Computed values

When a (001)-oriented Ag4O4Si surface in P4_2/n (7.0 Å film) is calculated with PBEsol, the surface energy is 0.6 J/m2.

When a neutral vacant Mo site (Va_Mo) (site 2 of 2) in Mo2Se2Te4Ti in P3m1 (36-atom cell) is calculated with LDA (remark: doubtful), the net spin moment of the cell is 0.208 μB and the largest spin moment on one atom is 0.072 μB.

We ran SevenNet-l3i5 (machine-learned potential) on PTeU in I4/mmm and found that its volume is 23 Å³/atom. In the lab, PTeU (I4/mmm) shows a volume of 23.85 Å³/atom (diffraction).

We ran PBEsol on In3Al2N4As in R3m and found that its elastic Debye temperature is 369.1 K.

We ran LDA on an Au atom occupying a Pt lattice site (Au_Pt) (site 2 of 3) in GePt5Sc2 in Pbam (10% Au) and found that its density of states within about 0.4 eV of the Fermi level is 0.463 states/eV per atom.

We ran LDA on a neutral Y vacancy in Y2ScAs2 in P4/mbm (30-atom cell) and found that its density of states within about 0.4 eV of the Fermi level is 0.700 states/eV per atom.

When a (010)-oriented AgPt2Ru3 surface in Cm (4.1 Å film) is calculated with HSE06 (remark: doubtful: it includes the strain energy of another functional's geometry), the surface energy is 2.2 J/m2.

We ran HSE06 on a neutral vacant Hf site (Va_Hf) (site 1 of 2) in C5Hf4Nb in C2/m (30-atom cell, from the pure elements) (remark: doubtful: it includes the strain energy of another functional's geometry) and found that its formation energy is 10.5 eV.

When BaMgO6SrTa in F-43m is calculated with TM, the density of states within about 0.4 eV of the Fermi level is 0.674 states/eV per atom.

When a sheet of In2S3 in Cmc21 (2 layers) is calculated with LDA, the ionization energy is 6.7 eV.

When a neutral vacant vanadium site (Va_V) in N2RbV in Fd-3m (32-atom cell, from the pure elements) is calculated with BEEF-vdW (remark: doubtful), the formation energy is 10.6 eV.

We ran PBEsol on neutral interstitial Ca (Ca_i) in ordered Ba0.75Ca0.25Te in Cmmm (32-atom cell, from the pure elements) and found that its formation energy is 1.6 eV.

We ran r2SCAN+rVV10 on Sn substituting for Co in CoCl3 in C2/m (1 in 8) (remark: doubtful: the cells may be in different spin or electronic states, so their differences needn't come from the stated change) and found that its net spin moment of the cell is 27 μB and its largest spin moment on one atom is 2.910 μB.

We ran LDA on a neutral Sb vacancy (site 3 of 5) in In6AsSb5 in C2 (36-atom cell) and found that its computed gap between filled and empty levels is 0.000 eV.

We ran WC on Mn3Si2V3 in Pn-3m and found that its density of states within about 0.4 eV of the Fermi level is 1.228 states/eV per atom, its spin polarisation near the Fermi level is 20.97 % and its largest spin moment on one atom is 1.189 μB.

When Ag6CaLa2 in P6/mmm is calculated with PBEsol, the formation energy is -0.3 eV/atom.